WSe2, isolated sheet, both in-plane lattice constants changed by +1% / DFT (PBEsol) (remark: without LO-TO splitting) / highest Γ-point phonon frequency: 307 cm-1
monoclinic Zn2SO4 (No. 13) / PBE+D3(BJ) (remark: without LO-TO splitting) / highest Γ-point phonon frequency: 1105 cm-1
rhombohedral InSbSe2Te (No. 160) / SevenNet-l3i5+D3(BJ) (machine-learned potential) (remark: without LO-TO splitting) / highest Γ-point phonon frequency: 187 cm-1
Pb2HfTiO6 (Fm-3m) / SevenNet-l3i5 (machine-learned potential) (remark: without LO-TO splitting) / highest Γ-point phonon frequency: 802 cm-1
monoclinic TaNb2C3 (No. 8) / SevenNet-0 (machine-learned potential) (remark: without LO-TO splitting) / highest Γ-point phonon frequency: 635 cm-1
tetragonal SiS2 / DFT-LDA (remark: without LO-TO splitting) / highest Γ-point phonon frequency: 545 cm-1; vs experiment: SiS2 (bulk chain structure of edge-sharing tetrahedra, Ibam): highest zone-centre phonon = 630 cm⁻¹ (Raman)
4H-Ge, (10-10) in-plane biaxial strain of +1.5% / GFN1-xTB (tight binding) (remark: without LO-TO splitting) / highest Γ-point phonon frequency: 226 cm-1; vs experiment: unstrained Ge (diamond, Fd-3m): highest zone-centre phonon = 300.7 cm⁻¹ (single crystal, 298 K, Raman scattering)
monoclinic Zr5Te2Se2 (No. 12) / MACE-MPA-0 (machine-learned potential) (remark: without LO-TO splitting) / highest Γ-point phonon frequency: 191 cm-1
trigonal In3GaSe3S (No. 156), (0001) plane strained biaxially by +2.4%, remaining dimensions unchanged / PET-OMat-S+D3(BJ) (machine-learned potential) (remark: without LO-TO splitting) / highest Γ-point phonon frequency: 260 cm-1
orthorhombic Sn (No. 63) / DFT (PBEsol) (remark: without LO-TO splitting) / highest Γ-point phonon frequency: 201 cm-1; vs experiment: Sn (beta-Sn, body-centred tetragonal, I41/amd): highest zone-centre phonon = 125.1 cm⁻¹ (300 K, Raman scattering)
monoclinic YIn2GaN4 (No. 8) / PET-MAD-S 1.6+D3(BJ) (machine-learned potential) (remark: without LO-TO splitting) / highest Γ-point phonon frequency: 645 cm-1
orthorhombic RhCo3 (No. 36) / SevenNet-0 (machine-learned potential) (remark: without LO-TO splitting) / highest Γ-point phonon frequency: 262 cm-1
hexagonal Na2Be3S4 (No. 187), (0001) in-plane biaxial strain of +1.2% / DFT (PBEsol) (remark: without LO-TO splitting) / highest Γ-point phonon frequency: 705 cm-1
L12 AuCu3 / EAM (force field) (remark: without LO-TO splitting) / highest Γ-point phonon frequency: 223 cm-1
rhombohedral SrGaSb (No. 146) / PET-OMAD-S (machine-learned potential) (remark: without LO-TO splitting) / highest Γ-point phonon frequency: 216 cm-1
SiGe (P3m1) / Tersoff (force field) (remark: without LO-TO splitting) / highest Γ-point phonon frequency: 507 cm-1; vs experiment: Si0.5Ge0.5 (diamond-type random alloy, Fd-3m): highest zone-centre phonon = 490 cm⁻¹ (film, 300 K, Raman scattering)
orthorhombic PbSO4 (No. 31) / SevenNet-0 (machine-learned potential) (remark: without LO-TO splitting) / highest Γ-point phonon frequency: 1047 cm-1; vs experiment: PbSO4 (Pnma): highest zone-centre phonon = 1157 cm⁻¹ (Raman)
hexagonal InBiS2 (No. 187) / DFT (PBEsol) (remark: without LO-TO splitting) / highest Γ-point phonon frequency: 271 cm-1
tetragonal TaNb2WRu2 (No. 99) / SevenNet-l3i5 (machine-learned potential) (remark: without LO-TO splitting) / highest Γ-point phonon frequency: 168 cm-1
rhombohedral MgI2 (No. 166), (0001) in-plane biaxial strain of -2.4% / PBE+D4 (remark: without LO-TO splitting) / highest Γ-point phonon frequency: 281 cm-1
1T-SnSe2 (P-3m1), +3.6% shear strain between [1-100] and [0001] / rev-vdW-DF2 (remark: without LO-TO splitting) / highest Γ-point phonon frequency: 236 cm-1
InGaSeTe (R3m), -2.4% biaxial strain in the (0001) plane / PET-OMat-S+D3(BJ) (machine-learned potential) (remark: without LO-TO splitting) / highest Γ-point phonon frequency: 255 cm-1
rhombohedral In3AlO6 (No. 146) / SevenNet-l3i5+D3(BJ) (machine-learned potential) (remark: without LO-TO splitting) / highest Γ-point phonon frequency: 632 cm-1
trigonal Al4Te2SeS (No. 156), at 2 GPa / PBE+D3(BJ) (remark: without LO-TO splitting) / highest Γ-point phonon frequency: 470 cm-1
hexagonal HfTi5N6 (No. 187) / PET-MAD-S 1.6 (machine-learned potential) (remark: without LO-TO splitting) / highest Γ-point phonon frequency: 710 cm-1
Pb2ZrTiO6 (P4mm), +1.2% biaxial strain in the (001) plane / DFT (PBEsol) (remark: without LO-TO splitting) / highest Γ-point phonon frequency: 787 cm-1
orthorhombic LaSrBi (No. 44) / PET-MAD-S 1.6 (machine-learned potential) (remark: without LO-TO splitting) / highest Γ-point phonon frequency: 127 cm-1
orthorhombic Ge3Si5 (No. 35), uniaxial [010] strain of -0.8% / r2SCAN meta-GGA (remark: without LO-TO splitting) / highest Γ-point phonon frequency: 492 cm-1
MnCoAlSi (F-43m), +0.75% uniaxial strain along [111] / PET-OMat-S (machine-learned potential) (remark: without LO-TO splitting) / highest Γ-point phonon frequency: 362 cm-1
MoSe2, isolated sheet, uniaxially strained by +1% along a shortest lattice vector / GFN1-xTB (tight binding) (remark: without LO-TO splitting) / highest Γ-point phonon frequency: 301 cm-1
rhombohedral PbSnSSe (No. 160) / PET-OMat-S (machine-learned potential) (remark: without LO-TO splitting) / highest Γ-point phonon frequency: 179 cm-1
trigonal YSc2N3 (No. 164) / PET-MAD-S 1.6+D3(BJ) (machine-learned potential) (remark: without LO-TO splitting) / highest Γ-point phonon frequency: 645 cm-1